Calculated properties

WC gives WMo7N8 in Pmm2, orthorhombic (remark: doubtful: it includes the strain energy of another functional's geometry) a formation energy per atom of -0.59 eV per atom.

revPBE gives the (110) facet of hafnon (hafnium orthosilicate) (7.0 Å slab) a calculated lowest direct bandgap of 4.412 eV.

revPBE predicts that MnCoAl2 in P4/mmm has a D(E) averaged from about 0.4 eV below to about 0.4 eV above EF of 0.706 states/eV per atom, a spin polarisation in the vicinity of the Fermi level of -55.55 % and a maximum spin magnetic moment on a single atom of 1.697 μ_B.

DFT-r2SCAN gives the (001) surface of scheelite-type YAsO4 in I41/a (8.4 Å film) a mean nearest-neighbour distance of 1.803 Å, a vertical distance between the film's topmost and bottommost nuclei of 7.402 Å and a minimum interatomic distance of 1.693 Å.

DFT-PBEsol gives the (11-20) facet of In2Al3As5 in R3m, rhombohedral (6.2 Å slab) a calculated lowest direct bandgap of 0.483 eV.

DFT-PBEsol predicts that Al3InPAs3 in Pm, monoclinic has an a of 6.647 Å, a unit-cell edge length b of 4.031 Å and a length of lattice vector c of 6.983 Å.

AM05 gives V2AlO4 in Imma a D(E) averaged from about 0.4 eV below to about 0.4 eV above EF of 0.506 states/eV per atom, a spin polarisation in the vicinity of the Fermi level of 88.36 % and a maximum spin magnetic moment on a single atom of 2.255 μ_B.

DFT-PBEsol predicts that the (100) facet of Sr2ScVO6 in I4/m, tetragonal (8.3 Å slab) has an electron affinity χ of 4.45 eV.

vdW-DF-C09 gives the (100) facet of nickel monoaluminide in C2/m, monoclinic (10.7 Å slab) (remark: doubtful: it includes the strain energy of another functional's geometry) a surface energy σ of 2.44 J/m^2.

DFT-PBE gives YHfNi4 in F-43m, cubic a D(E) averaged from about 0.4 eV below to about 0.4 eV above EF of 0.743 states/eV per atom and a ΔH_mix relative to HfNi2 (Fd-3m) and YNi2 (Fd-3m) of 48.29 meV per atom.

DFT (LDA) predicts that a neutral V_Ge center (6-fold site) in SnGeSiN4 in Cm, monoclinic (28-atom simulation cell, with respect to the elemental phases) (remark: doubtful: it includes the strain energy of another functional's geometry) has a formation energy of 7.12 eV.

DFT-PBE gives Mg3Pt2Al in Fd-3m, cubic (remark: doubtful: it includes the strain energy of another functional's geometry) a formation energy per atom of -0.77 eV per atom.

DFT-PBEsol gives the (100) facet of W3Ge2Si4 in Fmm2, orthorhombic (6.9 Å slab) a work function φ of 4.43 eV.

SevenNet-0+D3(BJ) (machine-learned potential) predicts that InGaZnO4 in R3m has an average volume per atom of 11.9 Å3/atom.

DFT-PBEsol predicts that Pb3C2Ge in P3m1, trigonal has a D(E) averaged from about 0.2 eV below to about 0.2 eV above EF of 0.235 states/eV per atom.

SCAN predicts that the (010) surface of Al3PAs2 in Cc (17.9 Å film) (remark: doubtful: it includes the strain energy of another functional's geometry) has a surface energy σ of 0.97 J/m^2.

DFT-r2SCAN gives a neutral V_W center in TaWS2Se2 in P3m1, trigonal (supercell size: 24 atoms) a D(E) averaged from about 0.4 eV below to about 0.4 eV above EF of 0.622 states/eV per atom.

PBE+D3 predicts that HP3-silicon disulfide (remark: doubtful: it includes the strain energy of another functional's geometry) has a formation energy per atom of -0.73 eV per atom. Measurements on SiS2 (Ibam) find a formation enthalpy of -250.6 kJ/mol (298 K).

DFT-PBEsol predicts that a Cl_Se center in a sheet of MoSSe (Cl doping level: 8.33%) has a calculated largest energy gap near the Fermi level of 1.371 eV and a calculated E_gap (HOMO-LUMO) of 0.000 eV.

DFT-PBEsol gives HfTiO4 in P2/c (remark: doubtful: it includes the strain energy of another functional's geometry) a formation energy per atom of -3.29 eV per atom. Experiment gives HfTiO4 (orthorhombic alpha-PbO2 type, disordered, Pbcn) a formation enthalpy of -2034 kJ/mol, or -3.513 eV/atom (powder, 298 K, oxide-melt solution calorimetry with tabulated oxide enthalpies).

DFT-PBE predicts that a Pd_Pt center in PtSn4 in Ccce, orthorhombic (Pd doping level: 16.7%) (remark: doubtful: differences from other cells or methods may come from unequal k-meshes, smearings or other settings) has an a of 6.534 Å, a unit-cell edge length b of 11.65 Å, a length of lattice vector c of 6.518 Å and a change in average atomic volume of 0.335 %.

SevenNet-0+D3(BJ) (machine-learned potential) predicts that In2AlN2P in Cm, monoclinic has a formation energy per atom of -0.23 eV per atom.

PBE+rVV10L predicts that the (001) surface of HfSnO4 in P2/c (10.6 Å film) has a valence band maximum below the vacuum level of 5.96 eV.

DFT-PBEsol predicts that Cd2SSe in R-3m, rhombohedral has an a of 3.890 Å and a length of lattice vector c of 19.11 Å.

DFT-PBE predicts that a neutral V_Sc center (site 2 of 2) in Sc3AlN4 in P4/mmm, tetragonal (32-atom simulation cell, with respect to the elemental phases) (remark: doubtful: it includes the strain energy of another functional's geometry) has a formation energy of 8.73 eV.

DFT-PBE predicts that ytterbium monoxide in Fm-3m, cubic (remark: doubtful) has an average volume per atom of 14.0 Å3/atom. When it is measured, the volume is 14.35 Å³/atom (diffraction).

DFT-PBE gives the (100) surface of In2GaAs3 in I-4m2 (6.3 Å film) a valence band maximum below the vacuum level of 4.83 eV.

DFT (LDA) gives MoSeTe in P-3m1, trigonal a calculated bandgap of 0.31 eV.

DFT-r2SCAN predicts that the (110) facet of zincblende zinc sulphide in F-43m, cubic (5.7 Å slab) has an electron affinity χ of 3.37 eV. When it is measured, the electron affinity is 3.8 eV ((110) face, photoemission ionisation energy minus band gap).

DFT-PBE predicts that a neutral V_Rb center (10-fold site) in Rb2Bi3 in Fmmm, orthorhombic (supercell size: 30 atoms) has a D(E) averaged from about 0.4 eV below to about 0.4 eV above EF of 0.436 states/eV per atom.

DFT-PBEsol predicts that a Nb_V center in a sheet of vanadium diselenide (in-plane strain εxx = εyy = +1.5%, 14.3% Nb) (remark: not the ground state) has a work function φ of 5.03 eV.

revPBE gives the (010) surface of SnGeTe2 in Cm (6.4 Å film) a surface energy σ of 0.27 J/m^2.